Computed values

K₂PdF₃I in Amm2, no. 38 was studied in r²SCAN, where its average volume per atom equals 21.4 A^3/atom.
intermetallic Fe₅Ni₆Ga in C2/m, no. 12 was studied in r²SCAN, where its average volume per atom equals 11.3 A^3/atom.
Pt4CuAl5 in P4/mmm was studied in MACE-MPA-0 (machine-learned potential), where its average volume per atom equals 14.4 A^3/atom.
Hf2NbCo9 in R-3m was studied in r²SCAN, where its average volume per atom equals 12.3 A^3/atom.
Within BEEF-vdW, Hf₃PdCoAgAl₃ in P6̄, no. 174 is found to have an average volume per atom of 17.3 A^3/atom.
Within GGA-PBEsol, intermetallic Ca₄MgIn₃ in R3̄m, no. 166 is found to have an average volume per atom of 27.7 A^3/atom.
In experiments on MgGeO3 (C2/c), the volume is 10.88 Å³/atom (293 K, diffraction). post-perovskite magnesium metagermanate in Cmcm, no. 63 was studied in rigid-ion Morse (force field), where its average volume per atom equals 9.4 A^3/atom.
Within r²SCAN, K3AlF6 in I4/m is found to have an average volume per atom of 15.4 A^3/atom.
Within HISS, ordered Mg₀.₂₅Zn₀.₇₅Se in P4̄3m, no. 215 is found to have an average volume per atom of 23.5 A^3/atom.
Cd₃Zn₂Se₃Te₂ in Cm, no. 8 was studied in r²SCAN, where its average volume per atom equals 28.6 A^3/atom.
PtNi4In in P-6m2 was studied in MACE-MPA-0 (machine-learned potential), where its average volume per atom equals 13.4 A^3/atom.
intermetallic RuPtCu₂Al₂ in Fmm2, no. 42 was studied in HSE, where its average volume per atom equals 14.0 A^3/atom.
Within HSE, cesium calcium bismuth bromide (CsCaBiBr₆) in P3̄1m, no. 162 is found to have an average volume per atom of 42.8 A^3/atom.
Within r²SCAN, ordered Hf₁.₅Zr₁.₅N in R32, no. 155 (at 3 GPa) is found to have an average volume per atom of 17.4 A^3/atom.
Within GGA-PBEsol, AgBi₃As₂Te₂ in P4̄m2, no. 115 is found to have an average volume per atom of 35.2 A^3/atom.
As measured, unstrained K2BaMnV2O8 (P-3m1) has a volume of 15.02 Å³/atom (293 K, diffraction). K₂BaMnV₂O₈ in P3̄m1, no. 164 (-1% isotropic strain within the (112̄0) plane) was studied in MACE-MPA-0 (machine-learned potential), where its average volume per atom equals 15.4 A^3/atom.
ordered Si₀.₅Ge₂.₅N₄ in Pm, no. 6 was studied in r²SCAN, where its average volume per atom equals 12.0 A^3/atom.
Fe4Ir2GaGe in P-4m2 was studied in PET-OMat-S (machine-learned potential), where its average volume per atom equals 13.1 A^3/atom.
intermetallic Fe₄CoMn₄ in I4/mmm, no. 139 was studied in r²SCAN, where its average volume per atom equals 10.1 A^3/atom.
K₂CuCl₃ (potassium trichlorocuprate(I)) in I4/mmm, no. 139 was studied in GGA-PBEsol, where its average volume per atom equals 25.8 A^3/atom.
Within GGA-PBEsol, magnesium cadmium zinc sulfide (MgCd₄Zn₃S₈) in P3m1, no. 156 (uniaxially strained by -0.8% along [0001]) is found to have an average volume per atom of 22.3 A^3/atom.
Within HSEsol, intermetallic Zr₂PdMn₃Al₂ in P3m1, no. 156 is found to have an average volume per atom of 17.4 A^3/atom.
intermetallic MnFe₁₁Ir₄ in Pm3̄m, no. 221 was studied in GGA-PBEsol, where its average volume per atom equals 12.2 A^3/atom.
Within GGA-PBEsol, BaVSSe₂ in Amm2, no. 38 (FM ordering) is found to have an average volume per atom of 23.0 A^3/atom.